{"compound": "Sc2GeTe", "space_group": "R3m", "method": "DFT (LDA)", "density of states within about 0.2 eV of the Fermi energy [states/eV per atom]": 0.309, "mean Fermi speed [10⁵ m/s]": 4.197}
{"compound": "monoclinic HgZn2Se3", "space_group": "Cc, #9", "method": "r2SCAN+SOC", "remark": "doubtful: it includes the strain energy of another functional's geometry", "ΔHf [eV/atom]": -0.65}
{"compound": "hexagonal Ti2Te", "space_group": "P63/mmc, #194", "method": "rev-vdW-DF2", "calculated Eg [eV]": 0.00}
{"compound": "monoclinic CO2", "space_group": "C2, #5", "system": "-2% biaxial strain in the (001) plane", "method": "optB88-vdW", "cell volume per atom [A^3/atom]": 9.1, "experiment": "unstrained CO2 (Pa-3): volume 14.82 Å³/atom (150 K, diffraction)"}
{"compound": "LuZr3Al8", "space_group": "P3m1", "method": "HSE12s+SOC", "density of states within about 0.4 eV of the Fermi energy [states/eV per atom]": 0.328}
{"compound": "orthorhombic FeCo", "space_group": "Amm2, #38", "method": "DFT-PBEsol", "remark": "doubtful: the cells may be in different spin or electronic states, so their differences needn't come from the stated change", "maximum site-projected spin moment [Bohr magnetons]": 1.492, "experiment": "Fe0.5Co0.5 (alloy): ordered moment 2.9 μB (for Fe, neutron diffraction)"}
{"compound": "trigonal KNaZn2P2", "space_group": "P-3m1, #164", "method": "LDA (VWN)", "calculated min. direct gap [eV]": 0.872}
{"compound": "trigonal Ba2BO3Br", "space_group": "P-3m1, #164", "method": "LAK", "remark": "doubtful: it includes the strain energy of another functional's geometry", "ΔHf [eV/atom]": -3.03}